First-principles data

Crystal  Space group  System  Functional  Result  measured
Ga2AlAs2Sb  P3m1  Te substituting for As (site 1 of 4), sublattice concentration 1/12  DFT-r2SCAN  length of lattice vector a 4.159 Å; lattice constant c 20.37 Å; ⟨d_NN⟩ (dopant site, 4-fold coordination) 2.747 Å; relative change in mean atomic volume 2.215 %  -
LaYCu2O4  P-3m1  F substituting for O (site 2 of 2), sublattice concentration 1/16  DFT-r2SCAN  length of lattice vector a 3.717 Å; lattice constant c 11.29 Å; mean shortest interatomic distance from the doping site 2.065 Å; relative change in mean atomic volume 0.962 %  -
La2W2O9  P-1  -  DFT-HSE06  length of lattice vector a 7.018 Å; b-axis lattice constant 7.366 Å; lattice constant c 7.291 Å  a = 7.249, b = 7.288, c = 7.043 Å (neutron powder diffraction, on the paper's own axes)
Rb2Si2Se5  C2/c  -  DFT-PBEsol  length of lattice vector a 16.09 Å; b-axis lattice constant 15.93 Å; lattice constant c 9.277 Å; density 3.548 g/cm3; mean nearest-neighbour distance 2.495 Å; conventional unit-cell parameter β 101.8 degrees  -